cubic perovskite strontium ferrate(IV) | LDA | N(E) within ~0.4 eV of EF: 0.250 states/eV per atom | spin polarization near EF: -30.16 % | maximum local spin moment: 2.680 Bohr magnetons; vs experiment: ordered moment = 2.96 μB (cubic perovskite, single crystal, for Fe, 2 K, single-crystal neutron diffraction)
rhombohedral BiSbSeTe2 (R3m), nanosheet, 2 ML | LDA | cleaving energy: 0.30 J/m2
trigonal MoSeTe (P-3m1), nanosheet, 4 ML | PBE+D2 | electron affinity (EA): 3.68 eV
monoclinic Th3B2C3 (P2/m), (110) slab, 13.0 Å thick film | PBEsol | E_surf: 1.18 J/m2
MoSiC2 (P63mc), (10-10) surface, 8.0 Å film | PBEsol | E_surf: 1.80 J/m2
monoclinic Al2CuPt (P2_1), (100) slab, 14.2 Å thick film | PBEsol | calculated VBM–CBM gap: 0.00 eV
orthorhombic HgAg2Sr (Cmcm), (001) slab, 15.1 Å thick film | r2SCAN | N(E) within ~0.2 eV of EF: 0.411 states/eV per atom
ferroelectric lithium niobate (R3c), neutral niobium monovacancy (VNb), periodic cell with 40 atoms | LDA | total magnetic moment per cell: 5 Bohr magnetons | maximum local spin moment: 0.811 Bohr magnetons
trigonal ordered Sn0.2Si0.8C (P3m1), boron substituting for carbon (BC) (site 1 of 5), 20% B doping | HSE06 (remark: doubtful) | total magnetic moment per cell: 0.128 Bohr magnetons | maximum local spin moment: 0.053 Bohr magnetons
monoclinic Ba4Cl5F3 (Pm) | PBEsol | Voigt–Reuss–Hill shear modulus: 11.59 GPa | Young's modulus (Voigt–Reuss–Hill average): 31.56 GPa | highest phonon frequency at q = 0 for the cell used in the calculation: 271.1 cm⁻¹ | νH: 0.361 | longitudinal wave velocity of the polycrystalline aggregate: 3.489 km s⁻¹ | speed of sound (shear waves, polycrystal): 1.625 km s⁻¹
wurtzite cadmium telluride, (10-10) slab, 8.1 Å thick film | PBE | IP: 5.34 eV; vs experiment: CdTe (phase not stated): ionisation energy = 5.78 eV (photothreshold)
Cd3SSe2 (I-4m2), neutral Cd vacancy (next to 4 Se), 30-atom cell, from the pure elements | r2SCAN | ΔEf: 3.92 eV
hexagonal BiRb3 (P6_3/mmc), (0001) slab, 11.6 Å thick film | WC | electron affinity (EA): 1.15 eV
orthorhombic ordered Al2Zr0.5Ti0.5O5 (Amm2) | PBEsol (remark: doubtful: the cell and its end members may not have kept one structure) | mixing energy relative to Al2TiO5 and Al2ZrO5 in the Cmcm structure: 3.293 meV/atom
BiSbTe3, neutral antisite tellurium on the antimony sublattice (TeSb) in a sheet, periodic cell with 20 atoms | vdW-DF2 | WF: 4.87 eV
2H-tungsten disulfide, nanosheet, 1 monolayer | HSE06@PBE | IP: 5.87 eV; vs experiment: WS2 (R3m): ionisation energy = 5.74 eV (film, 1 layer)